Benchmark for C10H6O2S2 (P21/c)

### Volume
| source | value | notes |
|---|---|---|
| r²SCAN+rVV10 | 11.05 Å³/atom | calculated |
| measured | 11.78 Å³/atom | 173 K, diffraction |